Computed values

DFT-LDA run on InAl4P5 [I-4] finished: E_f = -0.5 eV per atom
HLE17 run on Ba5V4O15 [P-3m1] finished: calculated VBM–CBM gap = 1.4 eV
AM05 run on SrRh3Ga2 [P6/mmm] (remark: doubtful) finished: electronic density of states near the Fermi level (within about 0.2 eV) = 0.545 states/eV per atom
SevenNet-l3i5 (machine-learned potential) run on ScGa2Al2N5 [R3m, No. 160] finished: G_VRH = 66.60 GPa, Young's modulus (Voigt–Reuss–Hill average) = 177.1 GPa, C11 = 310.5 GPa, C12 = 118.4 GPa, C13 = 86.92 GPa, C33 = 349.4 GPa
PET-OMat-S (machine-learned potential) run on Cu2Au2Ag [C2/c], +1.5% biaxial strain in the (001) plane (remark: without LO-TO splitting) finished: highest Γ-point phonon frequency = 197 1/cm
r2SCAN-L run on AgRhS2 [R-3m, No. 166] finished: effective mass of electrons = 0.30 m0
PBEsol+SOC run on HoCo3B2 [P6/mmm, No. 191], +3% strain applied along the [11-20] axis (remark: doubtful: the cells may be in different spin or electronic states, so their differences needn't come from the stated change) finished: magnetic moment = 0.7 μB/atom; vs experiment: unstrained HoCo3B2 (P6/mmm): saturation moment per atom 1.627 μB (magnetization at 4.2 K up to 7 T)
DFT (r2SCAN) run on SrPbLaTaO6 [Cm, No. 8], at the lattice parameters of BaSrLaTaO6 (remark: without LO-TO splitting) finished: highest Γ-point phonon frequency = 755 1/cm
rVV10 run on silicon diselenide [P63mc, No. 186] (remark: without LO-TO splitting) finished: highest Γ-point phonon frequency = 443 1/cm; vs experiment: SiSe2 (bulk chain structure of edge-sharing tetrahedra, Ibam): highest zone-centre phonon 515 cm⁻¹ (Raman)
DFT (PBEsol) run on Sc3AlN [Pm-3m] finished: electronic density of states near the Fermi level (within about 0.2 eV) = 0.460 states/eV per atom, G_VRH = 91.78 GPa, Young's modulus (Voigt–Reuss–Hill average) = 218.2 GPa, C11 = 244.7 GPa, C12 = 52.93 GPa, C44 = 89.16 GPa; vs experiment: Young's modulus 249 GPa (cubic)
DFT (r2SCAN) run on CaZnMo2O8 [I-4, No. 82] finished: crystallographic density Dx = 4.965 g/cc, mean NN distance = 1.875 Å, lattice parameter a = 5.082 Å, c-axis lattice parameter = 11.02 Å, average distance from Ca to its 8 nearest neighbors = 2.393 Å, average distance from Zn to its 8 nearest neighbors = 2.311 Å
DFT (PBEsol) run on AuIn2SnBi [P3m1, No. 156] finished: bulk modulus B = 56 GPa
vdW-DF3-opt2 run on GaAsS4 [I-4], at 3 GPa finished: V/N = 21 A^3/atom
hybrid DFT (HSE06) run on MgZn4S3Se2 [R3m, No. 160], +1.2% strain applied along the [1-100] axis finished: calculated VBM–CBM gap = 2.6 eV
SOGGA11 run on CaMo2O4 [I41/amd], +2.4% uniaxial strain along [100] finished: magnetic moment = 0.0 μB/atom
r2SCAN+SOC run on Hf2CSn [R-3m, No. 166] finished: E_f = -0.8 eV per atom
r2SCAN-L run on LaTaPO [P4/nmm, No. 129] finished: V/N = 19 A^3/atom
DFT-LDA run on calcite (calcium carbonate), biaxially strained by +1.5% in the (10-10) plane finished: V/N = 12 A^3/atom; vs experiment: unstrained CaCO3 (R-3c): volume 12.27 Å³/atom (diffraction)
hybrid DFT (HSE06) run on strontium peroxide [Immm, No. 71], -2% strain applied along the [100] axis finished: maximum first-shell O–neighbour separation r_max = 1.477 Å, average lateral strain = 0.751 %
DFT (PBEsol) run on YInSiGeO7 [P1] finished: E_f = -2.5 eV per atom
PET-MAD-S 1.6 (machine-learned potential) run on Sr2Ag4AlPbGe2 [C2, No. 5] finished: bulk modulus B = 57 GPa
hybrid DFT (HSE06) run on Ga5PSb4 [Cm] (remark: doubtful: it includes the strain energy of another functional's geometry) finished: E_f = -0.3 eV per atom
MS-B86bl run on AuAg4In3 [P-6m2, No. 187] (remark: doubtful) finished: electronic density of states near the Fermi level (within about 0.2 eV) = 0.349 states/eV per atom
rev-vdW-DF2 run on CaAl2Ge2 [P-3m1, No. 164] finished: electronic density of states near the Fermi level (within about 0.2 eV) = 0.119 states/eV per atom